DFT results

| Crystal | Symmetry | Case | Method | Result | measured |
|---|---|---|---|---|---|
| HfNbCN | R3m, rhombohedral | uniaxially strained by -1% along [0001] | DFT (PBE) | lattice constant a 3.202 Å; lattice constant c 15.59 Å; density 10.71 g/cm³; mean distance to the nearest neighbour 2.244 Å; shortest distance from N to its first shell of neighbours 2.276 Å; longest distance from N to its first shell of neighbours 2.283 Å | - |
| LiCO$_{2}$ | P2$_{1}$/c, monoclinic | - | DFT (PBEsol) | lattice constant a 3.203 Å; lattice constant b 4.798 Å; lattice constant c 9.749 Å; density 2.269 g/cm³; mean distance to the nearest neighbour 1.448 Å; β of the conventional cell 95.29 ° | a = 3.4 Å (diffraction, on the paper's own axes) |
| GeSiO4 | P21 | at 3 GPa | DFT (PBEsol) | lattice constant a 4.792 Å; lattice constant b 4.803 Å; lattice constant c 6.692 Å; density 3.552 g/cm³; mean distance to the nearest neighbour 1.666 Å; shortest distance from Si to its first shell of neighbours 1.620 Å | - |
| GeSi$_{2}$C$_{2}$Sn | P3m1, trigonal | - | rev-vdW-DF2 | lattice constant a 3.096 Å; lattice constant c 11.09 Å; density 4.899 g/cm³; mean distance to the nearest neighbour 2.053 Å | - |
| Ta$_{3}$VSe$_{8}$ | - | ultrathin sheet | DFT-LDA | lattice constant a 3.372 Å; lattice constant b 11.64 Å; mean distance to the nearest neighbour 2.506 Å; height between the outermost atoms 3.384 Å | - |
| GaAl5As6 | Pmm2 | +1% uniaxial strain along [010] | DFT (PBEsol) | lattice constant a 4.016 Å; lattice constant b 12.18 Å; lattice constant c 5.643 Å; density 3.936 g/cm³; mean distance to the nearest neighbour 2.459 Å; shortest distance from As to its first shell of neighbours 2.458 Å | - |
| ordered MoSe$_{1.5}$Te$_{0.5}$ | P3m1, trigonal | (0001)-plane biaxial strain: -2% | PBE+D3(BJ) | lattice constant a 3.264 Å; lattice constant c 13.07 Å; density 7.657 g/cm³; mean distance to the nearest neighbour 2.550 Å; shortest distance from Te to its first shell of neighbours 2.697 Å; longest distance from Te to its first shell of neighbours 2.697 Å | - |
| ordered Cs$_{0.5}$Na$_{0.5}$F | R-3m, rhombohedral | - | DFT (PBE) | lattice constant a 3.806 Å; lattice constant c 19.23 Å; density 4.003 g/cm³; mean distance to the nearest neighbour 2.631 Å | - |
| rutile iron(II) fluoride | P4$_{2}$/mnm, tetragonal | - | DFT (PBE) | lattice constant a 4.725 Å; lattice constant c 3.349 Å; density 4.168 g/cm³; mean distance to the nearest neighbour 1.996 Å; shortest distance from Fe to its first shell of neighbours 1.996 Å; longest distance from Fe to its first shell of neighbours 2.148 Å | a = 4.7, c = 3.31 Å (rutile), density 4.28 g/cm³ (rutile) |
| TiMo$_{3}$N$_{4}$ | P2/m, monoclinic | (100)-plane biaxial strain: -0.8% | r2SCAN meta-GGA | lattice constant a 4.962 Å; lattice constant b 2.836 Å; lattice constant c 5.577 Å; density 8.289 g/cm³; mean distance to the nearest neighbour 2.142 Å; shortest distance from N to its first shell of neighbours 2.124 Å | - |
| TiReS$_{3}$Se | P3m1, trigonal | (0001)-plane biaxial strain: -3% | PBE+D3(BJ) | lattice constant a 3.188 Å; lattice constant c 23.64 Å; density 6.531 g/cm³; mean distance to the nearest neighbour 2.409 Å; shortest distance from Ti to its first shell of neighbours 2.372 Å; longest distance from Ti to its first shell of neighbours 2.520 Å | - |
| Hf4AgCu | C2/m | -3% uniaxial strain along [001] | DFT (PBEsol) | lattice constant a 11.94 Å; lattice constant b 3.170 Å; lattice constant c 6.161 Å; density 13.05 g/cm³; mean distance to the nearest neighbour 2.868 Å; shortest distance from Cu to its first shell of neighbours 2.852 Å | - |